formula  symmetry  system  functional  remark  result  experiment
SrIn5  Cmmm  -  DFT (r2SCAN)  -  a 4.723 Å; cell length b 13.78 Å; length of lattice vector c 5.104 Å; ρ 6.616 g/cm3; avg. NN distance r$_{NN}$ 3.206 Å; shortest interatomic distance 3.049 Å  -
ZrMoZn4  F-43m  Mn substituting for Mo, 1 in 4  DFT (r2SCAN)  -  a 7.124 Å; average distance from the impurity site to the 16 nearest atoms 3.017 Å; change in average atomic volume 0.842 %  -
PbHfCa$_2$O$_6$  P2$_1$/c, #14  -  hybrid DFT (HSE06)  -  a 5.599 Å; cell length b 5.802 Å; length of lattice vector c 9.799 Å; ρ 7.127 g/cm3; avg. NN distance r$_{NN}$ 2.136 Å; lattice angle β of the conventional cell 124.7 °  -
TlFe$_2$S$_3$  Cmcm, #63  -  DFT (r2SCAN)  -  a 8.959 Å; cell length b 10.58 Å; length of lattice vector c 5.093 Å  a = 9.083, b = 10.754, c = 5.412 Å (diffraction, on the paper's own axes)
TiZrSi  P31m, #157  germanium-for-silicon substitution (next to 6 Ti and 3 Zr), site fraction 1/9  DFT (r2SCAN)  -  a 7.044 Å; length of lattice vector c 3.700 Å; average distance from the impurity site to the 9 nearest atoms 2.672 Å; change in average atomic volume 0.313 %  -
CoY$_2$LaSr  P2/m, #10  -  DFT (r2SCAN)  -  a 5.346 Å; cell length b 5.550 Å; length of lattice vector c 5.551 Å  -
Ni$_4$Fe  R-3m, #166  cobalt-for-nickel substitution (next to 3 Fe and 9 Ni), site fraction 1/28  DFT (r2SCAN)  -  a 2.479 Å; length of lattice vector c 30.41 Å; average distance from the impurity site to the 12 nearest atoms 2.482 Å; change in average atomic volume 0.074 %  -
SnCu$_2$MgTe$_4$  P-42m, #111  -  DFT (r2SCAN)  -  a 6.221 Å; length of lattice vector c 6.196 Å  -
Cd7S4Se2Te  R3m  -  hybrid DFT (HSE06)  -  a 4.277 Å; length of lattice vector c 73.59 Å  -
full-Heusler SnNiRh$_2$  -  -  DFT (r2SCAN)  -  a 6.140 Å  a = 6.136 Å (diffraction)
WMoAl2N4  P3m1  C substituting for N (next to 4 Al), 1 in 16  DFT (r2SCAN)  -  a 3.045 Å; length of lattice vector c 11.23 Å; average distance from the impurity site to the 4 nearest atoms 1.864 Å; change in average atomic volume 1.318 %  -
AgAuTa  -  (110)-oriented film, approximately 8 Å thick  DFT-PBEsol  -  a 4.013 Å; cell length b 12.66 Å; avg. NN distance r$_{NN}$ 2.810 Å; thickness t measured between outermost atomic centres 6.118 Å  -
ZnYGe  P6$_3$/mmc, #194  gallium-for-zinc substitution, site fraction 1/12  DFT (r2SCAN)  -  a 4.185 Å; length of lattice vector c 15.95 Å; average distance from the impurity site to the 3 nearest atoms 2.488 Å; change in average atomic volume 0.118 %  -
Co$_3$MnHf$_2$  P6$_3$/mmc, #194  molybdenum-for-hafnium substitution, site fraction 1/12  DFT-PBEsol  not the ground state  a 4.818 Å; length of lattice vector c 7.741 Å; average distance from the impurity site to the 16 nearest atoms 2.809 Å; change in average atomic volume -0.811 %  -
ordered Mg$_{0.25}$Cd$_{0.375}$Zn$_{0.375}$S  Pm, #6  -  DFT (r2SCAN)  -  a 6.483 Å; cell length b 3.973 Å; length of lattice vector c 13.93 Å  -
NbTa$_2$Ti$_5$  Fmm2, #42  -  DFT (r2SCAN)  -  a 6.730 Å; cell length b 8.783 Å; length of lattice vector c 9.473 Å  -